First-principles data

Formula  Space group  expt.  Functional  Remark  Result
B2 CsCl  -  refractive index 1.606 (cubic, single crystal, at 10000 nm, 298 K)  BLYP  of the electrons alone, at long wavelengths  refractive index 1.61; birefringence 0.000
La4FeSb2S10  Pbcm  a = 15.066, b = 7.59, c = 13.341 Å (293 K, diffraction, on the paper's own axes)  PBE+D3  -  lattice constant a 14.970 Å; lattice constant b 7.537 Å; lattice constant c 13.047 Å